## HfNbO₇Ta [P1, #1]
HSE06 results
calculated smallest direct gap: 3.87 eV

## LuMnO₄Rb₂ [P-1, #2]
r2SCAN+U+rVV10 results
magnetization M: 0.0 μB per atom

## stannite Cu₂GeTe₄Zn
r2SCAN+rVV10 results
volume: 27 Å^3/atom

## ORe [Pm-3m, #221]
PBE results
formation energy: -0.4 eV per atom

## OsSeTe [Pca2₁, #29]
r2SCAN results
volume: 20 Å^3/atom

## TeTl [R3m, #160]
vdW-DF-cx results
calculated band gap: 0.0 eV

## Er₂S₅Zr [Pnma, #62]
r2SCAN results
formation energy: -2.2 eV per atom

## As₄Ba₂CoCr₃ [C2/m, #12]
r2SCAN results
magnetization M: 0.0 μB per atom

## EuO₄Sr₃ [Cmmm, #65]
r2SCAN results
calculated band gap: 0.0 eV

## BeFe₂O₄ [C2, #5]
r2SCAN+U results
magnetization M: 0.0 μB per atom

## Ca₂EuO₆Ta [R-3, #148]
r2SCAN results
volume: 14 Å^3/atom

## WBeB [P4/nmm]
r2SCAN results
formation energy: -0.3 eV per atom

## AlO₂Pt₃ [P-3m1, #164]
r2SCAN results
formation energy: -1.4 eV per atom

## Bi₅In₄Pb [R3m, #160], without spin polarization
r2SCAN results
volume: 39 Å^3/atom

## LuPb₂ [I4/mmm, #139]
r2SCAN results
mass per unit volume: 11.68 g/cm³
signed distance to the hull of all other phases (positive above): 164 meV per atom
cohesion energy: 3.51 eV per atom
DOS at EF: 0.86 per eV per atom

## I₃RbYb [Pnma, #62]
r2SCAN+rVV10 results
volume: 40 Å^3/atom

## Cd₃S₄Zn [P-43m, #215]
DD-RSH-CAM with spin-orbit coupling results
calculated lowest direct band-to-band transition energy minus band gap in DD-RSH-CAM: 0.00 eV

## FeGeMg [Pnma, #62]
PBE results
volume: 16 Å^3/atom

## half-Heusler GeIrTa
r2SCAN results
mass per unit volume: 13.82 g/cm³
cohesion energy: 7.02 eV per atom

## BaK₂Mo₂O₈ [R-3m, #166]
r2SCAN+rVV10 results
bulk modulus K: 44 GPa

## AuCsO [I4/mmm, #139]
r2SCAN results
ε∞ (r2SCAN): 3.76

## GdNi [Pm-3m, #221]
PBE results
volume: 20 Å^3/atom
expt.: GdNi (Cmcm): volume = 20.62 Å³/atom (diffraction)

## InRbSn₂Te₆ [P-31m, #162]
HSE06 results
calculated smallest direct gap: 0.85 eV

## I₆ReTl₂ [Fm-3m, #225]
r2SCAN+rVV10 results
mass per unit volume: 6.70 g/cm³
cohesion energy: 2.73 eV per atom